## tetragonal Bi$_3$InMnSc [#127]
r2SCAN+rVV10 results
mass density: 9.16 g/cm3
energy relative to competing phases: 77 meV/atom
cohesive energy per atom: 3.23 eV atom⁻¹
N(E$_F$): 0.30 per eV per atom

## orthorhombic BiSb [#62]
r2SCAN results
shear modulus: 11 GPa
modulus of elasticity: 28 GPa

## ZnAl2Se4 [I-4], (102) surface
r2SCAN results
surface energy σ: 0.61 J/m2

## monoclinic As$_4$Co$_3$CrZr$_4$(100) slab [#6]
PBEsol results
surface energy σ: 2.13 J/m2

## rhombohedral Fe$_2$MoO$_6$ [#160]
r2SCAN+U results
mass density: 4.08 g/cm3
energy relative to competing phases: 112 meV/atom

## orthorhombic CrPa$_2$Si$_2$ [#63]
r2SCAN results
mass density: 9.53 g/cm3
energy relative to competing phases: 24 meV/atom
cohesive energy per atom: 5.50 eV atom⁻¹
N(E$_F$): 1.08 per eV per atom

## CaCu5-type Co$_5$La
r2SCAN results
cell volume per atom: 14.8 A^3/atom
measured: volume = 14.96 Å³/atom (diffraction)

## tetragonal Be$_4$Li$_2$P$_2$Si [#139]
r2SCAN results
cell volume per atom: 12.8 A^3/atom

## rhombohedral HfO$_{16}$Ti$_4$V$_6$ [#166]
r2SCAN+U results
cell volume per atom: 11.6 A^3/atom

## monoclinic Cu$_2$O$_7$W$_2$ [#12]
HSE06 results
calculated band gap: 1.80 eV

## tetragonal CCoGeMn$_2$ [#123]
r2SCAN results
mass density: 6.99 g/cm3
energy relative to competing phases: 199 meV/atom
cohesive energy per atom: 4.51 eV atom⁻¹
N(E$_F$): 0.82 per eV per atom

## NiPdAs [P4/nmm]
r2SCAN results
mass density: 9.44 g/cm3
energy relative to competing phases: 26 meV/atom
cohesive energy per atom: 4.18 eV atom⁻¹
N(E$_F$): 0.77 per eV per atom
measured: NiPdAs (majakite): density = 10.42 g/cm³ (X-ray density)

## tetragonal GaLaMg$_2$O$_5$ [#140]
r2SCAN results
cell volume per atom: 11.6 A^3/atom

## cubic Co$_3$Ni [#225]
r2SCAN results
K$_0$: 208 GPa

## triclinic BaFe$_2$GeSe$_6$ [#1]
r2SCAN+rVV10 results
enthalpy of formation: -0.78 eV atom⁻¹

## NbVF6 [P2/c]
r2SCAN+U results
mass density: 3.66 g/cm3
N(E$_F$): 0.148 per eV per atom

## tetragonal N$_{12}$NaSr$_5$Ti$_4$V$_2$ [#99], double counting: fixed, bands: pbesol, kelvin: 600
PBEsol+DMFT at 600 K with a fixed double counting, paramagnetic results
paramagnetic DMFT band gap: 0.0 eV
DMFT mass renormalization: 1.29
coefficient of the T-linear electronic heat capacity per formula unit in DMFT: 8.0 mJ/(mol K²)
maximum persistent local magnetic moment along one axis in the paramagnetic state (DMFT): 0.26 μ_B
largest equal-time local moment ⟨m_z²⟩^(1/2) from dynamical mean-field theory (DMFT): 1.64 μ_B

## half-Heusler IrSbZr
the RPA on formation and cohesion (on r2SCAN's orbitals) results
RPA atomization energy per atom: 6.35 eV atom⁻¹

## αII-O$_5$PV
r2SCAN+rVV10 results
mass density: 3.41 g/cm3
energy relative to competing phases: 21 meV/atom
cohesive energy per atom: 5.70 eV atom⁻¹

## Fe3O2F5 [P21/c]
HSE06 results
cell volume per atom: 11.7 A^3/atom

## tetragonal C$_2$Ga$_2$N$_4$O [#136]
r2SCAN+rVV10 results
total magnetic moment per atom: 0.00 μB per atom

## orthorhombic Co$_2$O$_5$Sb$_2$ [#58]
r2SCAN+U+rVV10 results
mass density: 5.65 g/cm3
energy relative to competing phases: 87 meV/atom

## NbZrBaSe5 [P-1, triclinic]
r2SCAN results
enthalpy of formation: -1.54 eV atom⁻¹

## trigonal Cr$_5$Te$_6$ [#162]
r2SCAN results
shear modulus: 27 GPa
modulus of elasticity: 70 GPa